First-principles data

crystal  space group  system  experimental value  theory  remark  calculated minimum direct energy gap [eV]
baddeleyite-type NNbO  #14  -  NNbO (P21/c): band gap = 2.1 eV (film)  HSE06@PBE  -  3.163
Hf<sub>3</sub>SSe<sub>5</sub>  #8  ultrathin sheet, 2-layer slab  -  HSE06@PBE  -  1.508
rock-salt AgCl  Fm-3m  -  smallest direct gap = 5.15 eV (single crystal, direct transition at zone centre)  GGA-PBEsol  -  3.064
zinc blende GeSi  -  (110) face, H-passivated thin film, t = 9.9 Å  -  HSE  -  1.756
As<sub>3</sub>Ga<sub>5</sub>P<sub>2</sub>  #8  (010) face, film thickness 3.9 Å  bulk GaAs0.6P0.4 (alloy, F-43m): band gap = 1.91 eV (300 K)  HSE06@PBE  -  2.468
B<sub>2</sub>Te<sub>5</sub>  #87  (100) face, film thickness 12.0 Å  -  GGA-PBEsol  -  0.687
zinc-blende ZnSe  F-43m  -  band gap = 2.7 eV (zincblende, 298 K)  GLLB-SC  -  2.289
AlAsGa<sub>2</sub>Sb<sub>2</sub>  -  (010) surface slab, thickness ≈ 9 Å, indexed as {100} in the underlying tetragonal cell, P substituted for the outermost As  -  HSE06@PBE  -  1.252
β-N<sub>4</sub>Si<sub>3</sub>  #176  (0001) face, film thickness 4.4 Å  bulk N4Si3 (Fd-3m): band gap = 5.05 eV  PBE+D3(BJ)  -  1.302
NbO<sub>5</sub>Ta  #31  -  -  GGA-PBE  -  2.915
GeSe<sub>6</sub>Sn<sub>2</sub>  #162  ultrathin sheet, 1 monolayer  -  rev-vdW-DF2  -  0.793
chalcopyrite CuGaSe<sub>2</sub>  -  (110) face, film thickness 5.9 Å  bulk CuGaSe2 (chalcopyrite, I-42d): band gap = 1.7 eV (298 K)  HSE  -  1.811
alpha-PbO2-type O<sub>2</sub>Sn  #60  -  O2Sn (Pbcn): band gap = 3.74 eV (film, optical transmission)  HSE06@PBE  -  2.609
Ge<sub>2</sub>SSe  #26  ultrathin sheet, 3-layer slab  bulk Ge2SSe (alloy, Pnma): smallest direct gap = 1.38 eV (polarised absorption and photoreflectance)  HSE06@PBE  -  1.648
Sc3AlN4  I4/mmm  (100) surface, 6.6 Å film  -  r²SCAN  -  0.993
InGaSe2  P63mc  sheet, 1 layer  -  optB86b-vdW  -  1.612
BN  Fmm2  sheet, 2 layers  BN (hexagonal (layered), P63/mmc): smallest direct gap = 6.42 eV (film, 300 K, photocurrent excitation spectroscopy)  r²SCAN  -  5.023
monoclinic HfO<sub>2</sub>  -  (010) face, film thickness 5.2 Å  bulk HfO2 (monoclinic, P21/c): smallest direct gap = 5.61 eV (powder, 300 K, diffuse reflectance)  revPBE  -  2.296
Bi<sub>2</sub>Te<sub>3</sub>  #166  ultrathin sheet, 2-layer slab  bulk Bi2Te3 (R-3m): smallest direct gap = 0.18 eV  HSE  -  0.908
Lu4S5O  C2  (100) surface, 14.7 Å film  -  HSE06+D3(BJ)  -  3.661
cadmoselite (CdSe)  -  (10-10) face, film thickness 11.2 Å  bulk CdSe (P63mc): band gap = 1.8 eV (295 K)  HSE06@PBE  -  1.935
GeBiSbTe4  R3m  -  GeBiSbTe4 (trigonal, R-3m): band gap = 0.2 eV  GGA-PBE  -  0.364
LuF3  P-3m1  (10-10) surface, 16.5 Å film  -  HSE06@PBE  -  9.890
GeO<sub>4</sub>Si  #113  -  -  DFT-LDA  -  2.836
Ga2PSb  -  (11-20) film, about 8 Å thick, with Bi for the outermost Sb  -  r2SCAN+D3(BJ)  -  1.388
K<sub>2</sub>O<sub>2</sub>Pd  #71  (010) face, film thickness 10.5 Å  -  GGA-PBEsol  doubtful: the gap is so narrow that the bands may be crossed or inverted  0.224
AlAs<sub>3</sub>In<sub>2</sub>  #44  -  -  HSE  -  1.213
N<sub>2</sub>SiZn  #166  (11-20) face, film thickness 7.1 Å  -  PBE+D3(BJ)  -  0.177
GeS<sub>2</sub>  #137  ultrathin sheet, 4-layer slab  -  HSE06@PBE  -  2.398
BiSbSe2Te  C2/m  sheet, 2 layers  bulk BiSbSe2Te (tetradymite solid solution, R-3m): band gap = 0.3 eV (77 K, scanning tunneling spectroscopy)  HSEsol  -  0.857
Br<sub>3</sub>Y  #12  ultrathin sheet, 3-layer slab  -  PBE+D3(BJ)  -  3.755
Sr2PbO4-type Cd<sub>2</sub>O<sub>4</sub>Sn  -  (010) face, film thickness 10.0 Å  -  PBE+D3(BJ)  -  0.719